Calculated properties

In experiments on ScNi (Pm-3m), the volume is 15.94 Å³/atom (diffraction). We ran PBE+D3 on ScNi (Pm-3m) and found that its volume is 15 Å³/atom.
Experiment gives HgF (I4/mmm) a volume of 18.25 Å³/atom (diffraction). When HgF (mercurous fluoride) (I4/mmm) is calculated with PBEsol, the volume is 18 Å³/atom.
When CeB4 (P4/mbm) is measured, the volume is 10.64 Å³/atom (diffraction). When CeB4 (cerium tetraboride) (P4/mbm) is calculated with PBE, the volume is 10 Å³/atom.
We ran MS2 on Mo2C (dimolybdenum carbide) (Pbcn) and found that its volume is 12 Å³/atom.
Measurements on YbSe (Fm-3m) find a volume of 22.67 Å³/atom (diffraction). We ran PBE on rock-salt YbSe (Fm-3m) and found that its volume is 25 Å³/atom.
Experimentally, Cs2Cd3Te4 (Ibam) has a volume of 37.08 Å³/atom (diffraction). When Cs2Cd3Te4 (Ibam) is calculated with revPBE, the volume is 43 Å³/atom.
When GdAgGe (P-62m) is measured, the volume is 20.92 Å³/atom (diffraction). When GdAgGe (P-62m) is calculated with B3LYP, the volume is 22 Å³/atom.
Experimentally, BaS (Fm-3m) has a volume of 32.58 Å³/atom (diffraction). We ran PBE+D3 on rock-salt barium sulfide (Fm-3m) and found that its volume is 32 Å³/atom.
We ran vdW-DF-cx on γ-InSe (R3m) and found that its volume is 29 Å³/atom.
Experiment gives MgAg (Pm-3m) a volume of 18.00 Å³/atom (diffraction). When B2 MgAg (Pm-3m) is calculated with PBE, the volume is 19 Å³/atom.
In experiments on Ba2In2Se5 (Pbca), the volume is 30.57 Å³/atom (diffraction). We ran r2SCAN+D3 on Ba2In2Se5 (Pbca) and found that its volume is 31 Å³/atom.
When Cs2PdSe8 (I4_1/acd) is calculated with BLYP, the volume is 42 Å³/atom.
As measured, MnMoO4 (C2/m) has a volume of 14.23 Å³/atom (diffraction). We ran PBE+U on wolframite-type manganese molybdate (P2/c) and found that its volume is 12 Å³/atom.
When gamma-TiAl (P4/mmm) is calculated with vdW-DF2, the volume is 17 Å³/atom.
Experiment gives YIr2 (Fd-3m) a volume of 17.75 Å³/atom (diffraction). We ran HSE06+D3 on C15 YIr2 (Fd-3m) and found that its volume is 17 Å³/atom.
Measurements on Mg3Al2Si3O12 (Ia-3d) find a volume of 9.39 Å³/atom (diffraction). When Mg3Al2Si3O12 (Ia-3d) is calculated with optB88-vdW, the volume is 10 Å³/atom.